First-principles data

InAl2P2As in P3m1 / GGA-PBEsol / unit-cell parameter a: 4.003 Å / lattice constant c: 9.866 Å / calculated density: 3.707 g/cm³ / mean NN distance: 2.429 Å
AlB$_{3}$N$_{4}$ in No. 44, at 4.5 GPa / r2SCAN+D3(BJ) / unit-cell parameter a: 2.616 Å / lattice parameter b: 12.24 Å / lattice constant c: 4.672 Å / calculated density: 2.561 g/cm³ / mean NN distance: 1.488 Å / minimum first-shell distance around N: 1.356 Å
InGa$_{7}$P$_{5}$As$_{3}$ in No. 8 / GGA-PBE / unit-cell parameter a: 26.20 Å / lattice parameter b: 3.995 Å / lattice constant c: 6.925 Å / calculated density: 4.519 g/cm³ / mean NN distance: 2.412 Å / conventional unit-cell parameter β: 95.05 deg
ordered In$_{0.8}$Ga$_{0.2}$As in No. 160 / GGA-PBEsol / unit-cell parameter a: 4.249 Å / lattice constant c: 52.08 Å / calculated density: 5.527 g/cm³ / mean NN distance: 2.579 Å / minimum first-shell distance around Ga: 2.456 Å / maximum first-shell Ga–neighbour separation r$_{max}$: 2.557 Å
PtCu$_{2}$Al in No. 12, +1% uniaxial strain parallel to [100] / GGA-PBE / unit-cell parameter a: 9.284 Å / lattice parameter b: 2.804 Å / lattice constant c: 4.364 Å / calculated density: 10.65 g/cm³ / mean NN distance: 2.590 Å / minimum first-shell distance around Al: 2.593 Å
CoAu$_{2}$Ag in No. 25, (001)-plane biaxial strain: +1% / GGA-PBE / unit-cell parameter a: 2.811 Å / lattice parameter b: 4.660 Å / lattice constant c: 5.054 Å / calculated density: 14.06 g/cm³ / mean NN distance: 2.811 Å / minimum first-shell distance around Ag: 2.811 Å
Au2Bi in P63/mmc, at 1 GPa / GGA-PBEsol / unit-cell parameter a: 5.047 Å / lattice constant c: 5.745 Å / calculated density: 15.80 g/cm³ / mean NN distance: 2.873 Å / minimum first-shell distance around Au: 2.873 Å / maximum first-shell Au–neighbour separation r$_{max}$: 3.249 Å; vs measured: Au2Bi (maldonite, Cu2Mg type, Fd-3m) at ambient pressure: density 15.891 g/cm³ (298 K, X-ray density)
NaBa$_{3}$N in No. 194 / r²SCAN / unit-cell parameter a: 8.515 Å / lattice constant c: 6.930 Å / calculated density: 3.427 g/cm³ / mean NN distance: 3.031 Å / minimum first-shell distance around Na: 4.273 Å / maximum first-shell Na–neighbour separation r$_{max}$: 4.467 Å; vs measured: a = 8.441 Å
WReSe$_{4}$ in No. 11, at 4 GPa / PBE+D3(BJ) / unit-cell parameter a: 5.837 Å / lattice parameter b: 3.242 Å / lattice constant c: 12.10 Å / calculated density: 10.02 g/cm³ / mean NN distance: 2.510 Å / minimum first-shell distance around W: 2.508 Å
Ge$_{2}$Si in No. 156 / GGA-PBEsol / unit-cell parameter a: 3.961 Å / lattice constant c: 19.37 Å / calculated density: 4.375 g/cm³ / mean NN distance: 2.412 Å / minimum Si–neighbor distance d$_{min}$: 2.398 Å
PbSn$_{2}$Se$_{3}$ in No. 164 / GGA-PBE / unit-cell parameter a: 4.317 Å / lattice constant c: 10.60 Å / calculated density: 6.615 g/cm³ / mean NN distance: 3.043 Å
La$_{3}$TiAl$_{2}$O$_{9}$ in No. 65 / r²SCAN / unit-cell parameter a: 5.408 Å / lattice parameter b: 16.27 Å / lattice constant c: 3.864 Å / calculated density: 6.472 g/cm³ / mean NN distance: 2.041 Å / minimum first-shell distance around Ti: 1.932 Å
GaAl$_{6}$Sb$_{7}$ in No. 119 / GGA-PBEsol / unit-cell parameter a: 4.362 Å / lattice constant c: 43.03 Å / calculated density: 4.397 g/cm³ / mean NN distance: 2.667 Å / minimum first-shell distance around Sb: 2.657 Å / maximum first-shell Sb–neighbour separation r$_{max}$: 2.670 Å
Th2S3-type titanium sesquioxide, (001)-plane biaxial strain: +3% / GGA-PBE / unit-cell parameter a: 8.115 Å / lattice parameter b: 2.939 Å / lattice constant c: 8.013 Å / calculated density: 4.997 g/cm³ / mean NN distance: 2.046 Å / minimum first-shell distance around O: 2.012 Å; vs measured: Ti2O3 (Pnma): a = 7.824, b = 2.85, c = 8.121 Å (powder, synchrotron X-ray diffraction, on the paper's own axes); unstrained Ti2O3 (corundum, R-3c): density 4.574 g/cm³ (298 K, X-ray diffraction)
ZnS in P3m1 / GGA-PBEsol / unit-cell parameter a: 3.782 Å / lattice constant c: 43.29 Å / calculated density: 4.224 g/cm³ / mean NN distance: 2.317 Å / minimum Zn–neighbor distance d$_{min}$: 2.314 Å; vs measured: ZnS (phase not stated): density 4.08 g/cm³ (CVD material)
Na$_{4}$MoWO$_{8}$ in No. 216 / r²SCAN / unit-cell parameter a: 9.069 Å / calculated density: 4.449 g/cm³ / mean NN distance: 1.952 Å / minimum first-shell distance around Mo: 1.777 Å / maximum first-shell Mo–neighbour separation r$_{max}$: 1.777 Å